Within r2SCAN+D3(BJ)-ATM, a neutral iridium-site vacancy (site 6 of 8) in TaVIr<sub>2</sub>Ge<sub>2</sub> (No. 6) (48-atom cell) is found to have a calculated gap between filled and empty levels of 0.238 eV. A neutral Ti vacancy in a sheet of Ti2CF2 (45-atom cell) was studied in LDA (remark: doubtful), where its work function equals 5.86 eV. A substitutional bromine impurity at the selenium site (next to 3 Mg and 3 Pb) in MgPbSe<sub>2</sub> (No. 12) (1 in 16) was studied in vdW-DF3-opt1 (remark: doubtful: it includes the strain energy of another functional's geometry), where its substitution energy equals -0.03 eV. A substitutional cobalt impurity at the ruthenium site (site 2 of 3) in V<sub>2</sub>Mn<sub>3</sub>Ru<sub>3</sub> (No. 160) (1 in 12) was studied in PBEsol (remark: doubtful), where its substitution energy equals 0.12 eV. Hf<sub>4</sub>C<sub>2</sub>AsSe (No. 187) was studied in PET-OMAD-S (machine-learned potential), where its bulk modulus equals 167 GPa. LaPdSn (Pnma) was studied in r2SCAN, where its lattice constant a equals 7.698 Å, its lattice constant b equals 4.778 Å, its lattice constant c equals 8.016 Å, its density equals 8.202 g/cm³, its mean distance to the nearest neighbour equals 2.897 Å and its shortest distance between two atoms equals 2.758 Å. When LaPdSn (Pnma) is measured, a = 7.638, b = 4.735, c = 7.994 Å (single crystal, single-crystal X-ray diffraction, on the paper's own axes). Within r2SCAN+SOC, a LaHfNbN<sub>3</sub>(100) slab (No. 11) (16.7 Å film) is found to have a work function of 3.00 eV. silica (SiO<sub>2</sub>) (No. 2) was studied in r2SCAN, where its lattice constant a equals 4.859 Å, its lattice constant b equals 7.318 Å and its lattice constant c equals 7.349 Å. A neutral silicon-site vacancy (site 3 of 3) in NbSi<sub>7</sub>C<sub>8</sub> (No. 115) (64-atom cell) was studied in optB88-vdW, where its density of states within about 0.4 eV of the Fermi level equals 0.124 states/eV per atom. Within PET-OMat-S (machine-learned potential), Al<sub>3</sub>Sc<sub>6</sub>In<sub>2</sub>GaN<sub>12</sub> (No. 2) is found to have a shear modulus (Hill average) of 114.0 GPa, a Young's modulus (Hill average) of 287.6 GPa, a highest zone-centre vibration of the computed cell of 677.5 cm⁻¹, an energy of mixing from AlSc2InN4 and AlSc2GaN4 in the P2/m structure of 5.683 meV/atom, a Poisson's ratio (Hill average) of 0.261 and a longitudinal speed of sound in a polycrystal of 8.244 km/s. Within HSE06, neutral hafnium on the iron site in HfFeIn<sub>5</sub> (No. 47) (28-atom cell, from the pure elements) (remark: doubtful: it includes the strain energy of another functional's geometry) is found to have a defect formation energy of 0.45 eV. Within r2SCAN, a substitutional tin impurity at the vanadium site in scheelite-type lutetium orthovanadate (No. 88) (1 in 4) is found to have a lattice constant a of 5.048 Å, a lattice constant c of 10.95 Å, a mean distance from the doped site to its 4 nearest neighbours of 1.954 Å and a change in volume per atom of 2.743 %.